Simulation summary

| formula | space group | system | measured | method | remark | result |
|---|---|---|---|---|---|---|
| Pb$_{4}$CdSnS$_{6}$ | P2/m | - | - | DFT (PBEsol) | - | lowest zone-center optical phonon frequency (negative if imaginary) 41.07 cm⁻¹ |
| C7H7IN2O | P-1 | - | - | r2SCAN+D3(BJ) | doubtful | conduction-band effective mass 2.84 m_0 |
| Cd7S5SeTe | R3m | - | - | MACE-MPA-0 (machine-learned potential) | - | V/N 22 A^3/atom |
| TaCo$_{4}$Cu | F$\bar{4}$3m | biaxial ε$_{∥}$ = +1.5%, (001) plane | - | PBEsol+DMFT | - | maximum dynamically screened moment of a d shell in the paramagnetic state 0.379 μ_B; highest instantaneous on-site magnetic moment of the d electrons 1.476 μ_B; quasi-particle mass in units of the bare band mass 1.649 |
| InAl$_{2}$Sb$_{3}$ | Imm2 | - | - | DFT-LDA | - | conduction-band effective mass 0.04 m_0 |
| CdSiO3 | P21/c | -2% uniaxial strain along [010] | - | DFT (PBEsol) | without LO-TO splitting | top zone-centre optical mode 1132 cm⁻¹ |
| C13H10N4O5 | C2 | -1.5% biaxial strain in the (010) plane | C13H10N4O5 (C2): a = 20.95, b = 4.712, c = 6.715 Å (single crystal, single-crystal X-ray diffraction, on the paper's own axes) | HSE06+D3 | - | a-axis length 20.48 angstrom; lattice parameter b 4.734 angstrom; lattice parameter c 6.622 angstrom; ρ 1.626 g/cm3; average nearest-neighbor distance 1.147 angstrom; minimum first-shell distance around C 1.078 angstrom |
| Ba$_{4}$Au$_{2}$AsP | P2/m | - | - | DFT (PBEsol) | - | lattice parameter b 4.694 angstrom; lattice parameter c 8.133 angstrom; ρ 6.175 g/cm3; average nearest-neighbor distance 3.224 angstrom; conventional-cell β 110.2 ° |
| As$_{4}$Se$_{2}$S$_{3}$ | C2/c | - | - | PBEsol+D3 | - | conduction-band effective mass 0.55 m_0 |
| CuCdAlSe$_{3}$ | Cm | - | - | AM05 | - | V/N 24 A^3/atom |
| Ti$_{3}$TaCo$_{4}$ | R$\bar{3}$m | - | - | PET-OMat-S (machine-learned potential) | - | elastic stiffness coefficient c$_{44}$ 20.43 GPa; isotropic Poisson ratio (VRH) 0.415; polycrystalline longitudinal sound velocity 4.907 km s⁻¹; transverse sound velocity v$_{t}$ of the polycrystalline aggregate 1.871 km s⁻¹; Debye temperature from elastic constants 265.7 K |
| ScNiGa$_{5}$ | P4/mmm | - | - | hybrid DFT (HSE06) | - | V/N 16 A^3/atom |